Simulation summary

- 4H-zinc sulfide, neutral V(S) defect (site 2 of 2), (0001)-oriented, in-plane biaxial strain of +1.6%, supercell size 32 atoms: PBE theoretical largest energy gap near the Fermi level 1.591 eV, theoretical occupied-unoccupied gap 1.591 eV; vs experiment: undoped ZnS (4H, P63mc): band gap 3.85 eV
- Sc4SeTe5 (Cm), sheet, 1 layer: LDA theoretical smallest valence-to-conduction band gap at the same k-point 0.409 eV
- (112̄0) GaAlO₃ surface (R3̄), thickness t = 7.3 Å: PW91 electron affinity (EA) 4.86 eV
- rock-salt TiN (Fm-3m), (001) surface, 10.6 Å film: PBEsol workfunction 3.01 eV; vs experiment: TiN (Fm-3m): work function 3.74 eV
- In₃Ga₂AlSb₆ (Pm): LDA alloy formation enthalpy from the Pm parent compounds In₅AlSb₆ and Ga₅AlSb₆ 7.132 meV atom⁻¹
- (112̄0) ordered Mg₀.₅Zn₀.₅O surface (R3m), thickness t = 4.9 Å: LDA electron affinity (EA) 3.93 eV
- Mg₂Hg₃STe₄ (Cm), neutral V(Mg) defect (next to 4 Te), 30-atom supercell, elemental reference states: PBE energy of formation 3.10 eV
- YCl₃ (yttrium chloride) (C2/m), sheet, 1-layer slab: optB86b-vdW electron affinity (EA) 3.47 eV
- (001) Al₂SiO₅ surface (Cmcm), thickness t = 13.6 Å: PBE ionization energy 7.79 eV
- monoclinic zirconia: r2SCAN theoretical largest energy gap near the Fermi level 4.109 eV, theoretical occupied-unoccupied gap 4.109 eV; vs experiment: band gap 5.3 eV
- Ga₅Al₃N₃Sb₄As (P3m1): PBE+D2 (remark: doubtful: it includes the strain energy of another functional's geometry) alloy formation enthalpy from the P3m1 parent compounds Ga₅Al₃N₃As₅ and Ga₅Al₃N₃Sb₅ 9.094 meV atom⁻¹
- Sr₂AsF (P4/mmm), Se(As) defect, 1 in every 8, with -3% equibiaxial strain parallel to (001) in the ordered crystal's frame: PBEsol theoretical occupied-unoccupied gap 0.000 eV
- wulfenite (PbMoO4) (I41/a), (001) surface, 12.3 Å film: PBE ionization energy 7.22 eV
- WSSe, neutral V(Se) defect (site 3 of 3) in a sheet, calculated in a cell of 27 atoms: PBEsol (remark: doubtful) electron affinity (EA) 4.43 eV
- HfZrGe₂O₈ (I4̄): revPBE formation energy per atom -2.45 eV/atom
- orthorhombic germanium monosulfide, sheet, layer count 3: rev-vdW-DF2 cleavage energy 0.49 J/m^2
- TiWTa₄Al₁₈ (Cmmm): PBE electronic density of states near the Fermi level (within about 0.4 eV) 0.233 states/eV per atom, alloy formation enthalpy from the Fmmm parent compounds TiTa₂Al₉ and WTa₂Al₉ -6.012 meV atom⁻¹
- La₃Ag₃AuSn₄ (Cm): PBEsol volume per atom 24.3 Å³ per atom
- BeTeO₄ (I4̄), Au(Be) defect, substitution level 1/5: mBJ total spin moment ms of the cell 1 μB, largest local spin magnetic moment μ_spin 0.579 μB
- KHg₂ (Imma), neutral V(Hg) defect, K-rich environment, 24 atoms per supercell: MACE-MPA-0 (machine-learned potential) energy of formation 0.06 eV
- Si4C3Ge (P-43m), B substituting for Si, 1 in 32: r2SCAN ΔE_sub 1.66 eV
- ordered Zr₀.₅Ti₀.₅Se₂ (P2/m), neutral V(Se) defect (next to 2 Ti and 1 Zr), (100) biaxial strain ε = +2.4%, 24-atom cell, relative to the pure elements: r2SCAN (remark: doubtful: it includes the strain energy of another functional's geometry) energy of formation 2.16 eV
- Ru₉Rh (P6̄m2), Pd(Ru) defect (site 4 of 5), x_Pd = 11.1%: LDA electronic density of states near the Fermi level (within about 0.4 eV) 0.892 states/eV per atom
- SrPtSi (P2₁3): PBEsol electronic density of states near the Fermi level (within about 0.4 eV) 0.261 states/eV per atom